When La2Ag3Al4Ge (space group P-4m2) is calculated with DFT (PBEsol), the formation energy per atom is -0.4 eV/atom.

When spinel nickel germanate (uniaxially strained by +3% along [110]) is calculated with MACE-MPA-0 (machine-learned potential), the E_strain is 6.604 meV/atom and the uniaxial stress (tension positive) is 6.921 GPa.

We ran HSE06 hybrid DFT on BaAlInPo4 (space group P4222) (remark: doubtful: it includes the strain energy of another functional's geometry) and found that its relative energy vs. I222 ordering is 2.831 meV/atom.

When Nb2VSi2 (space group P4/mbm) is calculated with DFT (PBEsol), the near-Fermi-level density of states (DOS, window half-width ≈ 0.2 eV) is 0.771 states/eV per atom.

When rutile vanadium dioxide (-2.25% uniaxial deformation along [110], cell otherwise fixed) is calculated with HSE06 hybrid DFT, the highest spin magnetic moment among all atomic sites is 0.891 Bohr magnetons.

We ran r2SCAN meta-GGA on zinc silicate-V (space group Imma) (biaxial ε∥ = -1.5%, (001) plane) and found that its cell volume per atom is 10 Å³ per atom. Experimentally, unstrained Zn2SiO4 (Imma) has a volume of 9.90 Å³/atom (diffraction).

When D024 TiPt3 (space group P63/mmc) (+2% biaxial (0001) strain at constant perpendicular cell length) is calculated with r2SCAN meta-GGA, the E_strain is 20.49 meV/atom and the half-trace of the in-plane stress tensor (compression negative) is 10.60 GPa.

When Fe4Al (space group I4/m) is calculated with r²SCAN-L (remark: doubtful: it includes the strain energy of another functional's geometry), the formation energy per atom is -0.1 eV/atom.

When CsCl-type iron monosilicide (biaxial ε∥ = +1%, (111) plane) is calculated with r²SCAN+rVV10, the E_strain is 2.561 meV/atom and the half-trace of the in-plane stress tensor (compression negative) is 4.074 GPa.

When InGaWO6 (space group P-31c) (uniaxially strained by -1% along [0001]) is calculated with HSE06 hybrid DFT, the cell parameter a is 5.076 Å, the lattice parameter c is 9.153 Å, the theoretical density is 7.550 g/cm3, the average distance from each atom to its closest neighbor is 1.952 Å, the minimum first-shell distance around W is 1.914 Å and the maximum first-shell W–neighbour separation r_max is 1.914 Å.

We ran rVV10 on VNi2Se6 (space group C2/m) (keeping the VNi2Te6 lattice) and found that its net magnetization is 0.2 μB/atom.

We ran r²SCAN+D3(BJ) on Ba2BiSb3S8 (space group Cm) and found that its theoretical density is 4.715 g/cm3, its average distance from each atom to its closest neighbor is 2.549 Å, its cell parameter a is 21.55 Å, its unit-cell parameter b is 5.420 Å, its lattice parameter c is 6.673 Å and its ∠(a, c) of the conventional cell is 92.58 degrees.

When FeNiSb (space group P-62m) is calculated with HSE06 hybrid DFT (remark: not the ground state; doubtful: it includes the strain energy of another functional's geometry), the formation energy per atom is 0.0 eV/atom.

When Ta2W3 (space group I4/mmm) is calculated with PET-OMat-S (machine-learned potential), the elastic stiffness constant C44 is 80.92 GPa, the Voigt-Reuss-Hill Poisson ratio ν_VRH is 0.344, the speed of sound (longitudinal, polycrystalline) is 4.502 km s⁻¹, the polycrystalline shear wave velocity is 2.198 km s⁻¹ and the Debye temperature ΘD from the average sound velocity is 286.4 K. Measurements on Ta0.40W0.60 (alloy, A2 (bcc), Im-3m) find a Debye temperature of 317 K (calorimetric, low-temperature limit).

We ran DFT (PBEsol) on Mg5Se4Te (space group I4/m) and found that its hole effective mass mh* harmonically averaged over directions is 0.342 m_0.

We ran SCAN+rVV10 on C7H9NO2S (space group P1) (at 1 GPa) (remark: doubtful) and found that its average electron effective mass is 2.05 m_0.

When Cr2NiAu (space group P4/mmm) (-1.2% uniaxial strain along [110]) is calculated with PET-OMat-S (machine-learned potential), the E_strain is 2.041 meV/atom and the uniaxial stress (tension positive) is -4.391 GPa.

When KAlO2 (space group Pbca) (-0.8% biaxial strain in the (001) plane) is calculated with HSE06 hybrid DFT, the average electron effective mass is 0.43 m_0.

When K2TlNbO4 (space group I-42m) is calculated with MS-PBEl (remark: doubtful), the hole effective mass mh* harmonically averaged over directions is 1.651 m_0.

When GaAsS4 (space group I-4) is calculated with DFT (PBEsol), the K0 is 20 GPa.

When Na2TeCl4Br2 (space group I4/mmm) is calculated with DFT (PBEsol), the lowest zone-centre optic mode frequency (negative when imaginary) is -89.39 cm⁻¹, the average high-frequency dielectric constant is 3.908, the zero-frequency electronic refractive index (directional average) is 1.977 and the birefringence n∥ − n⊥ relative to the optic axis is 0.134.

We ran DFT (PBEsol) on AlMn (space group P4/mmm) (-1.2% biaxial strain in the (001) plane) (remark: not the ground state) and found that its εzz (z normal to the (001) plane) is 1.655 %.

We ran r2SCAN meta-GGA on Y6ScGaN8 (space group P2/m) and found that its theoretical density is 5.781 g/cm3, its average distance from each atom to its closest neighbor is 2.354 Å, its cell parameter a is 5.908 Å, its unit-cell parameter b is 3.371 Å, its lattice parameter c is 11.11 Å and its ∠(a, c) of the conventional cell is 99.40 degrees.

We ran DFT-LDA on Mg4Pd3Cu (space group Cmmm) (remark: doubtful: it includes the strain energy of another functional's geometry) and found that its formation energy per atom is -0.6 eV/atom.

We ran r2SCAN meta-GGA on Zr2Co2Ag (space group P4/mbm) and found that its cell volume per atom is 16 Å³ per atom.

We ran HSE06 hybrid DFT on CO2 (space group P21/c) and found that its average electron effective mass is 5.62 m_0.

We ran SCAN0 on CdZn2HgSe3Te (space group Cc) (remark: doubtful: it includes the strain energy of another functional's geometry) and found that its energy difference ΔE with respect to the Cm arrangement having 67% dissimilar-atom pairs is 7.532 meV/atom.

We ran r2SCAN meta-GGA on CrTaF6 (space group P4/mmm) (P4/mmm ordered phase, 33% dissimilar pairs) and found that its net magnetization is 0.2 μB/atom.

We ran HSE06 hybrid DFT on Sr2Mn4Si3Ge (space group Amm2) (under 8 GPa) and found that its near-Fermi-level density of states (DOS, window half-width ≈ 0.2 eV) is 0.399 states/eV per atom, its near-EF spin polarization is 2.73 % and its highest spin magnetic moment among all atomic sites is 3.454 Bohr magnetons.

When MnV2Te4 (space group Cm) is calculated with BEEF-vdW, the near-Fermi-level density of states (DOS, window half-width ≈ 0.2 eV) is 0.823 states/eV per atom, the near-EF spin polarization is -5.79 % and the highest spin magnetic moment among all atomic sites is 3.245 Bohr magnetons.

When RbTaP2O8 (space group C2/m) (uniaxially strained by +1.5% along [001]) is calculated with PET-MAD-S 1.6 (machine-learned potential), the cell volume per atom is 16 Å³ per atom.

We ran r2SCAN meta-GGA on Sr2Ag2SeTeF2 (space group P4mm) and found that its cell volume per atom is 21 Å³ per atom.